Computed values

Within HSEsol, Sc$_2$C in P$\bar{3}$m1 (under biaxial strain of -1.5% in the (0001) plane) is found to have a volume per atom of 17 Å3/atom.
Within HSE06+D3, C$_{24}$H$_{16}$S$_2$ in P2$_1$/c (P = 1 GPa) is found to have a volume per atom of 9 Å3/atom. Experimentally, C24H16S2 (P21/c) at ambient pressure has a volume of 10.14 Å³/atom (293 K, diffraction).
Sr$_3$Zn$_4$Si$_2$ in C2/m was studied in PET-OMat-S (machine-learned potential), where its volume per atom equals 25 Å3/atom.
Within PET-OMat-S (machine-learned potential), Ru$_4$Cu$_3$Al$_3$ in Cm (under biaxial strain of +0.8% in the (001) plane) is found to have a volume per atom of 13 Å3/atom.
La$_2$AsBi in P4/mmm was studied in HSE03, where its volume per atom equals 33 Å3/atom.
Ti$_2$MoGe$_2$Si$_4$ in C222 (under biaxial strain of -1.5% in the (100) plane) was studied in r²SCAN, where its volume per atom equals 14 Å3/atom.
Within GGA-PBEsol, YFeB in P4/nmm (P = 16 GPa) is found to have a volume per atom of 13 Å3/atom.
AlB2-type CrB$_2$ (under biaxial strain of +2% in the (0001) plane) was studied in HSE (remark: doubtful), where its volume per atom equals 8 Å3/atom. Experiment gives unstrained CrB2 (P6/mmm) a volume of 7.82 Å³/atom (diffraction).
Zn2CuGaSe4 in Amm2 was studied in r²SCAN, where its volume per atom equals 22 Å3/atom.
NiCo2Ge2 in P4/mbm was studied in MACE-MPA-0 (machine-learned potential), where its volume per atom equals 12 Å3/atom.
ZrMnPt$_2$ in I$\bar{4}$m2 (moments aligned in the same direction) was studied in AM05, where its volume per atom equals 16 Å3/atom.
Mg$_2$CrTaN$_4$ in P2/m (-1.5% [100] uniaxial strain) was studied in GGA-PBEsol, where its volume per atom equals 10 Å3/atom.
MoRu2B4 in Immm was studied in GGA-PBEsol, where its volume per atom equals 9 Å3/atom.
Rb3AuGe4 in Pmmn was studied in PET-OMat-S+D3(BJ) (machine-learned potential), where its volume per atom equals 32 Å3/atom. Experimentally, it has a volume of 32.68 Å³/atom (diffraction).
Within LC-ωPBE, Al$_2$NP in R3m (P = 2 GPa) is found to have a volume per atom of 14 Å3/atom.
Within r²SCAN, In$_4$NAs$_2$Sb in R3m (-1% [0001] uniaxial strain) is found to have a volume per atom of 26 Å3/atom.